bismuth oxysulphide [I4/mmm, No. 139] by hybrid DFT (HSE06) → computed energy gap 1.5 eV
hexagonal zinc telluride [P6₃mc, No. 186] by DFT-PBEsol → computed energy gap 1.3 eV; vs measured: ZnTe (P63mc): band gap = 2.3 eV (nanostructure, micro-photoluminescence of single nanowires at room temperature)
WVSn2S8 [C2/m] by DFT (LDA) → computed energy gap 0.0 eV
Ba₂TiSnO₆ [P4mm, No. 99], lattice fixed to that of Pb₂TiSnO₆ by HSEsol → computed energy gap 2.9 eV
Pb₂TiMnO₆ [P4/mmm, No. 123], under biaxial strain of +1% in the (001) plane by DFT-PBE → computed energy gap 0.0 eV
MgZnCl₄ [C2/m, No. 12], under biaxial strain of +1.2% in the (100) plane by DFT (LDA) → computed energy gap 4.0 eV
BaPI [Cc, No. 9], under biaxial strain of +1.2% in the (100) plane by HSE06@PBE → computed energy gap 0.9 eV
ZnCdGa₄Se₈ [C2, No. 5], lattice fixed to that of ZnCdAl₄Se₈ by HSE06@PBE → computed energy gap 2.3 eV
ScGe₂SbTe₅ [P3m1, No. 156] by rev-vdW-DF2 → computed energy gap 0.4 eV
NaAuC2N2 [R-3], -1% biaxial strain in the (0001) plane by HSE06@PBE → computed energy gap 1.9 eV
Cu₂ZnHfSe₄ [I4̄2m, No. 121], at 4 gigapascals by DFT-PBEsol → computed energy gap 1.0 eV
Ba4Zn2AsPBi2 [Cm], +3% biaxial strain in the (001) plane by PBE+D3(BJ) → computed energy gap 0.2 eV